PtNi7 (space group C2/m)
functional: WC
average DOS within approximately ±0.2 eV of the Fermi level: 1.562 states/eV per atom
spin polarization near the Fermi level: -74.61 %
largest local spin magnetic moment μ_spin: 0.726 Bohr magnetons

monoclinic ordered PtTeSe0.5S0.5 (space group Pm)
functional: PW91
average DOS within approximately ±0.2 eV of the Fermi level: 0.294 states/eV per atom

LiGaSSe (space group P3m1), +2% biaxial strain in the (0001) plane
functional: PBE+D3(BJ)
average DOS within approximately ±0.2 eV of the Fermi level: 0.166 states/eV per atom
E_strain: 2.990 meV per atom
average in-plane stress (σxx + σyy)/2 (tensile > 0): 1.258 GPa

Zr4Al2CN (space group P-3m1), -4.5% uniaxial strain along [11-20]
functional: DFT (PBE)
average DOS within approximately ±0.2 eV of the Fermi level: 0.374 states/eV per atom

PdCd3 (space group Pm-3m), on the lattice of ZrCd3
functional: DFT (PBE)
average DOS within approximately ±0.2 eV of the Fermi level: 0.328 states/eV per atom
average Fermi velocity: 11.67 10⁵ m/s
G_Hill: 12.63 GPa
aggregate Young's modulus Y (VRH): 34.25 GPa
elastic stiffness c11: 49.22 GPa
elastic stiffness c12: 34.77 GPa

trigonal ReMoSe2Te2 (space group P3m1)
functional: rev-vdW-DF2
average DOS within approximately ±0.2 eV of the Fermi level: 0.612 states/eV per atom

Sb2RhCoO6 (space group P4mm)
functional: r²SCAN+rVV10
average DOS within approximately ±0.2 eV of the Fermi level: 0.238 states/eV per atom

C15b Ni5Zr, (111)-plane biaxial strain: -0.8%
functional: DFT (PBE)
average DOS within approximately ±0.2 eV of the Fermi level: 1.155 states/eV per atom
spin polarization near the Fermi level: -22.15 %
largest local spin magnetic moment μ_spin: 0.264 Bohr magnetons
E_strain: 1.864 meV per atom
average in-plane stress (σxx + σyy)/2 (tensile > 0): -2.751 GPa

SrAl2Ge2 (space group P-3m1)
functional: DFT (PBEsol)
average DOS within approximately ±0.2 eV of the Fermi level: 0.125 states/eV per atom
orientationally averaged unscreened plasma frequency: 1.756 eV
basal-plane Drude plasma energy ħω_p: 2.013 eV
Drude plasma frequency for light polarized along c: 1.074 eV
orientation-averaged ρλ product: 82.42 10⁻¹⁶ Ω m²
product of resistivity and electron mean free path in the ab plane: 64.98 10⁻¹⁶ Ω m²

hexagonal WNbS2Te2 (space group P-6m2), strained +1.5% in shear between [11-20] and [0001]
functional: LAK
average DOS within approximately ±0.2 eV of the Fermi level: 0.784 states/eV per atom

tetragonal barium copper tin oxide (BaCuSnO4) (space group I4mm), pressure: 8 GPa
functional: DFT (PBE)
remark: doubtful
average DOS within approximately ±0.2 eV of the Fermi level: 0.125 states/eV per atom

TiCrC2 (space group R-3m)
functional: DFT (PBE)
average DOS within approximately ±0.2 eV of the Fermi level: 0.518 states/eV per atom
average Fermi velocity: 2.718 10⁵ m/s

B1 lanthanum monosulfide
functional: DFT (PBEsol)
average DOS within approximately ±0.2 eV of the Fermi level: 0.542 states/eV per atom
average Fermi velocity: 7.300 10⁵ m/s
G_Hill: 43.56 GPa
aggregate Young's modulus Y (VRH): 112.6 GPa
elastic stiffness c11: 220.6 GPa
elastic stiffness c12: 25.21 GPa

monoclinic W4Mo3 intermetallic (space group C2/m), +0.75% uniaxial deformation along [001]
functional: DFT (PBE)
average DOS within approximately ±0.2 eV of the Fermi level: 0.533 states/eV per atom

tetragonal Ta2RuCu intermetallic (space group P4mm)
functional: DFT (PBEsol)
average DOS within approximately ±0.2 eV of the Fermi level: 0.486 states/eV per atom
average Fermi velocity: 3.954 10⁵ m/s
orientationally averaged unscreened plasma frequency: 3.956 eV
basal-plane Drude plasma energy ħω_p: 4.167 eV
Drude plasma frequency for light polarized along c: 3.495 eV
orientation-averaged ρλ product: 14.27 10⁻¹⁶ Ω m²

tetragonal niobium tungsten chromium silicide (NbWCrSi6) (space group I4mm)
functional: DFT (PBEsol)
average DOS within approximately ±0.2 eV of the Fermi level: 0.245 states/eV per atom

α-WB (space group I41/amd)
functional: DFT (LDA)
average DOS within approximately ±0.2 eV of the Fermi level: 0.303 states/eV per atom

rock-salt YS (space group Fm-3m)
functional: DFT (PBEsol)
average DOS within approximately ±0.2 eV of the Fermi level: 0.436 states/eV per atom
average Fermi velocity: 9.033 10⁵ m/s
G_Hill: 50.38 GPa
aggregate Young's modulus Y (VRH): 130.3 GPa
elastic stiffness c11: 266.1 GPa
elastic stiffness c12: 24.56 GPa
measured: shear modulus = 48.88 GPa (NaCl type, polycrystal), Young's modulus = 125.5 GPa (single crystal, isotropic average of ultrasonic single-crystal elastic constants), C11 = 250 GPa, C12 = 20 GPa

tetragonal ordered In0.5Ga0.5Se0.5Te0.5 (space group P4/mmm)
functional: DFT (LDA)
average DOS within approximately ±0.2 eV of the Fermi level: 0.371 states/eV per atom
average Fermi velocity: 8.478 10⁵ m/s

orthorhombic RuCoPtNi intermetallic (space group Pmmm)
functional: DFT (PBE)
average DOS within approximately ±0.2 eV of the Fermi level: 1.475 states/eV per atom
average Fermi velocity: 2.657 10⁵ m/s
spin polarization near the Fermi level: -4.43 %
largest local spin magnetic moment μ_spin: 1.709 Bohr magnetons

WTaS2Se2 (space group P-6m2)
functional: DFT (r2SCAN)
average DOS within approximately ±0.2 eV of the Fermi level: 0.414 states/eV per atom

cubic hafnium mononitride (HfN) (space group Fm-3m), with the lattice vectors of NbN
functional: DFT (r2SCAN)
average DOS within approximately ±0.2 eV of the Fermi level: 0.272 states/eV per atom

GeSiCSn (space group Pmm2)
functional: LAK
average DOS within approximately ±0.2 eV of the Fermi level: 0.254 states/eV per atom
average Fermi velocity: 8.719 10⁵ m/s

Nb2S5 (space group P2/m)
functional: DFT (PBE)
average DOS within approximately ±0.2 eV of the Fermi level: 0.602 states/eV per atom

SnZrS2Se2, two-dimensional structure, biaxially strained in plane by +1%
functional: DFT (PBEsol)
remark: doubtful
average DOS within approximately ±0.2 eV of the Fermi level: 0.135 states/eV per atom

hexagonal Sb2SC (space group P6_3/mmc)
functional: DFT (PBE)
average DOS within approximately ±0.2 eV of the Fermi level: 0.253 states/eV per atom

orthorhombic titanium iron hydride (TiFeH2) (space group Cmmm)
functional: DFT (PBE)
remark: doubtful
average DOS within approximately ±0.2 eV of the Fermi level: 0.693 states/eV per atom

orthorhombic aluminum niobium zirconium hydride (AlNbZr2H6) (space group Amm2), pressure: 1.5 GPa
functional: DFT (PBE)
average DOS within approximately ±0.2 eV of the Fermi level: 0.301 states/eV per atom

cubic strontium chromium hafnium oxide (Sr2CrHfO6) (space group Fm-3m)
functional: DFT (r2SCAN)
average DOS within approximately ±0.2 eV of the Fermi level: 0.399 states/eV per atom
spin polarization near the Fermi level: 100 %
largest local spin magnetic moment μ_spin: 2.063 Bohr magnetons

MnP-type palladium monogermanide, (010)-plane biaxial strain: +2%
functional: DFT (PBE)
average DOS within approximately ±0.2 eV of the Fermi level: 0.299 states/eV per atom

orthorhombic ordered HfGa0.5Al0.5 (space group Cmmm), (010) biaxial strain, ε∥ = +2%, ε⊥ = 0
functional: DFT (PBE)
average DOS within approximately ±0.2 eV of the Fermi level: 0.758 states/eV per atom
E_strain: 10.94 meV per atom
average in-plane stress (σxx + σyy)/2 (tensile > 0): 4.671 GPa

Ge5As3 (space group Pm-3m)
functional: DFT (PBE)
average DOS within approximately ±0.2 eV of the Fermi level: 0.523 states/eV per atom